{"formula": "Fe3CoN4", "sg": "P-43m, No. 215", "xc": "AM05", "spectral reflectance at 589 nm [%]": 69.05, "optical constant n at 589 nm": 2.724, "optical constant k at λ = 589 nm": 4.620, "optical constant n at 193 nm": 1.121, "optical constant k at λ = 193 nm": 1.649}
{"formula": "Ca2In", "sg": "I4/mmm", "xc": "r²SCAN", "ρ [g/cm³]": 3.238, "nearest-neighbor distance averaged over all atoms [Å]": 3.308, "cell length a [Å]": 3.857, "c [Å]": 13.44, "shortest distance between indium and a neighbouring atom [Å]": 3.308}
{"formula": "HfPt6Ge6", "sg": "P6/mmm", "xc": "PBEsol", "ΔEf [eV per atom]": -0.27}
{"formula": "rock-salt tantalum(IV) carbide", "case": "uniaxially strained by +1.6% along [110]", "experiment": "unstrained TaC (Fm-3m): volume 11.04 Å³/atom (diffraction)", "xc": "PBEsol", "atomic volume [Å^3/atom]": 11.0}
{"formula": "Au2SnS2Se", "sg": "Cmc21, No. 36", "xc": "PET-OMAD-S+D3(BJ) (machine-learned potential)", "GH [GPa]": 7.53, "Hill Young's modulus EH [GPa]": 20.91, "ν (Hill average)": 0.389, "polycrystalline longitudinal sound velocity [km/s]": 2.280, "transverse wave speed cT in a polycrystalline solid [km/s]": 0.973, "Debye temperature derived from elastic moduli [K]": 115.4}
{"formula": "YInTa2O8", "sg": "P2, No. 3", "xc": "HSE06", "calculated electronic band gap [eV]": 5.22}
{"formula": "InAu2Sb", "sg": "P4/mmm, No. 123", "case": "uniaxially strained by -0.5% along [100]", "xc": "PET-MAD-S 1.6 (machine-learned potential)", "atomic volume [Å^3/atom]": 23.1}
{"formula": "Ti3NbFe", "sg": "C2/m, No. 12", "case": "under 6 GPa pressure", "xc": "PBEsol", "mean density of states in a window of roughly ±0.2 eV centred on EF [states/eV per atom]": 0.987}
{"formula": "PoPBr", "sg": "P3m1, No. 156", "xc": "HSE06+D3(BJ)", "atomic volume [Å^3/atom]": 25.5}
{"formula": "GeSn2Zn3O6", "sg": "P4mm", "xc": "HSE06", "calculated electronic band gap [eV]": 2.26}
{"formula": "Sc5Co", "sg": "C2/m, No. 12", "case": "ε_biax = -0.5% in the (001) plane", "xc": "r²SCAN", "maximum first-shell bond length around cobalt [Å]": 2.808, "out-of-plane strain normal to (001) [%]": 0.423}
{"formula": "ilmenite-type MnGeO3", "sg": "R-3", "case": "-0.5% biaxial strain in the (0001) plane", "experiment": "unstrained MnGeO3 (R-3): a = 5.015, c = 14.324 Å (X-ray diffraction); unstrained MnGeO3 (orthopyroxene, Pbca): density 4.777 g/cm³ (calculated from lattice constants, X-ray diffraction)", "xc": "r²SCAN", "cell length a [Å]": 4.992, "c [Å]": 14.43, "ρ [g/cm³]": 5.617, "nearest-neighbor distance averaged over all atoms [Å]": 1.915, "shortest Mn nearest-neighbour distance [Å]": 2.081, "maximum first-shell bond length around manganese [Å]": 2.321}
{"formula": "KLiNb2S6", "sg": "R3, No. 146", "case": "biaxially strained by +3% in the (10-10) plane, cell otherwise fixed", "xc": "GLLB-SC", "calculated direct gap Eg,dir [eV]": 2.374}
{"formula": "Cr6AlP", "sg": "Pm-3, No. 200", "xc": "vdW-DF-cx", "ΔEf [eV per atom]": -0.23}
{"formula": "TiNb4N5", "sg": "C2/m, No. 12", "xc": "LDA", "mean density of states in a window of roughly ±0.2 eV centred on EF [states/eV per atom]": 0.429}
{"formula": "Hg3SSe2", "sg": "P3m1", "case": "-2% uniaxial strain along [0001]", "xc": "GAM", "atomic volume [Å^3/atom]": 31.0}
{"formula": "SnPbSi4CGe5", "sg": "R3, No. 146", "case": "ε_biax = +0.8% in the (0001) plane", "xc": "PBEsol", "mean density of states in a window of roughly ±0.4 eV centred on EF [states/eV per atom]": 0.215, "energy relative to the unstrained structure [meV atom⁻¹]": 1.077, "mean in-plane stress (negative in compression) [GPa]": 1.109}
{"formula": "Pt2NiSi3", "sg": "R3m, No. 160", "case": "biaxially strained by -3% in the (11-20) plane, cell otherwise fixed", "xc": "LDA", "mean density of states in a window of roughly ±0.2 eV centred on EF [states/eV per atom]": 0.382}
{"formula": "RbLi2CrO4", "sg": "I-42m, No. 121", "case": "AFM, alternating (110) planes", "xc": "PBEsol", "maximum local spin moment [μB]": 0.733, "energy relative to the FM-initialized state [meV per Cr atom]": 0.97}
{"formula": "VPtSe2Te2", "sg": "Cm, No. 8", "case": "120° spin spiral", "xc": "rVV10", "mean density of states in a window of roughly ±0.4 eV centred on EF [states/eV per atom]": 0.532, "maximum local spin moment [μB]": 0.829, "E − E(FM start) [meV per V atom]": 31.85}
{"formula": "AtIBr2", "sg": "Cmc21, No. 36", "case": "under 4 GPa pressure", "xc": "r2SCAN+D3(BJ)", "calculated direct gap Eg,dir [eV]": 0.952}
{"formula": "Na3ClBr2", "sg": "P-3m1, No. 164", "xc": "HSE06", "bulk modulus [GPa]": 22}
{"formula": "orthorhombic dinickel silicide", "case": "uniaxially strained by +1% along [010]", "experiment": "unstrained Ni2Si (Pnma): band gap 0 eV (metallic, no gap)", "xc": "SCAN+rVV10", "calculated electronic band gap [eV]": 0.00}
{"formula": "D019 Fe3Ga", "sg": "P63/mmc, No. 194", "case": "ε_biax = -1.5% in the (0001) plane", "experiment": "unstrained Fe3Ga (Pm-3m): volume 12.67 Å³/atom (diffraction)", "xc": "GAM", "atomic volume [Å^3/atom]": 12.3}
{"formula": "La4Ni3PtO10", "sg": "P-1, No. 2", "case": "ε_biax = -3% in the (001) plane", "xc": "HSE06", "maximum first-shell bond length around nickel [Å]": 2.099, "out-of-plane strain normal to (001) [%]": 3.379}
{"formula": "In2HfBr2I4", "sg": "C2/m", "case": "-3% biaxial strain in the (100) plane", "xc": "WC", "calculated direct gap Eg,dir [eV]": 1.968}
{"formula": "calcium sulphite", "sg": "P21/c, No. 14", "xc": "r²SCAN", "remark": "doubtful", "mh* (harmonic average over directions) [m₀]": 3.540}
{"formula": "TiTaMn4", "sg": "F-43m, No. 216", "xc": "SOGGA", "ΔEf [eV per atom]": -0.29}
{"formula": "Ba2ZnGa", "sg": "Imm2", "xc": "r2SCAN+SOC", "remark": "doubtful: it includes the strain energy of another functional's geometry", "ΔEf [eV per atom]": -0.29}
{"formula": "MgCrIn4Se8", "sg": "R3m", "xc": "HSE06", "net magnetization [Bohr magnetons per atom]": 0.27}
{"formula": "BaCuZn3", "sg": "Pm-3m, No. 221", "xc": "LDA+SOC", "atomic volume [Å^3/atom]": 20.2}
{"formula": "Pd4AgCuAl2", "sg": "R-3m, No. 166", "xc": "EAM (force field)", "elastic stiffness constant C11 [GPa]": 153.2, "elastic stiffness constant C12 [GPa]": 97.14, "elastic stiffness constant C13 [GPa]": 71.56, "elastic stiffness constant C33 [GPa]": 181.2, "elastic stiffness constant C44 [GPa]": 0.76}